PBE+D3(BJ) gives Ti₂CO₂ (I4̄m2, No. 119) (remark: without LO-TO splitting) a top optical phonon of 723 cm-1. Measurements on CuF2 (P21/c) find a volume of 11.45 Å³/atom (diffraction). MACE-MPA-0 (machine-learned potential) gives rutile CuF₂ (P4₂/mnm, No. 136) a volume of 12 Å³/atom. PBEsol gives MnIrPt4Al2 (R-3m) an energy of formation of -0.5 eV/atom. PBEsol predicts that Cd₂Hg₂S₃Se (P3m1, No. 156) has a volume of 26 Å³/atom. rev-vdW-DF2 predicts that ordered TiSi₀.₅Ge₀.₅ (Pmmm, No. 47) (ε_biax = +0.5% in the (001) plane) has a volume of 15 Å³/atom. PBEsol gives ordered Ga₀.₂₅Al₀.₇₅Sb (Pmm2, No. 25) (at a pressure of 4 GPa) a volume of 22 Å³/atom. GFN1-xTB (tight binding) predicts that Mo₂WS₆ (Cm, No. 8) (ε_biax = +3% in the (001) plane) has a volume of 18 Å³/atom. r2SCAN gives delta-WN (P6̄m2, No. 187) (ε_biax = -0.75% in the (0001) plane) a density of states within about 0.2 eV of the Fermi level of 0.494 states/eV per atom, a mean Fermi velocity of 7.343 10⁵ m/s, an energy relative to the unstrained cell of 1.999 meV/atom and a mean in-plane stress, positive in tension of -4.248 GPa.